cubic BAs (space group F-43m) was studied in GFN1-xTB (tight binding), where its cell volume per atom equals 13 Å^3/atom. Measurements on it find a volume of 13.63 Å³/atom (diffraction). HgPbSSe (space group R3m, #160) was studied in DFT-PBE, where its enthalpy of formation equals -0.2 eV atom⁻¹. Within PBE+U, AuV4O10 (space group C2/m, #12) is found to have an enthalpy of formation of -2.1 eV atom⁻¹. Within r2SCAN+rVV10, 1T-niobium diselenide (space group P-3m1, #164) (-1% biaxial strain in the (0001) plane) is found to have a wavenumber of the lowest-lying optical phonon at the Brillouin zone centre (negative if imaginary) of 152.4 1/cm.